rhombohedral antimony telluride (space group No. 166) by DFT-HSE06 -> volume 34.1 Å³ per atom; vs observed: volume 31.24 Å³/atom (diffraction)
BiMnO3 (space group C2/c) by vdW-DF-cx -> volume 12.0 Å³ per atom
Fe$_{2}$GaMn (space group No. 225) by revTPSS -> volume 11.0 Å³ per atom
CsTmZnTe3 (space group Cmcm) by MS2 -> volume 35.6 Å³ per atom; vs observed: volume 34.86 Å³/atom (153 K, diffraction)